Calculated properties

At the PET-OMat-S (machine-learned potential) level, monoclinic AsGe5Nb3 (space group C2) shows an atomic volume of 16.6 A^3/atom.

According to Stillinger-Weber (force field), cinnabar-type CdTe ((10-10) biaxial strain, ε = -1.2%) has an atomic volume of 32.1 A^3/atom. Experimentally, unstrained CdTe (F-43m) has a volume of 34.01 Å³/atom (diffraction).

According to DFT-PBEsol, Ba2Zn4Al2SiGe (space group Amm2) has an atomic volume of 21.0 A^3/atom.

According to DFT (LDA), monoclinic HfPt2Se8Sn (space group P2/m) (uniaxial strain ∥ [100]: +1.2%) has an atomic volume of 22.0 A^3/atom.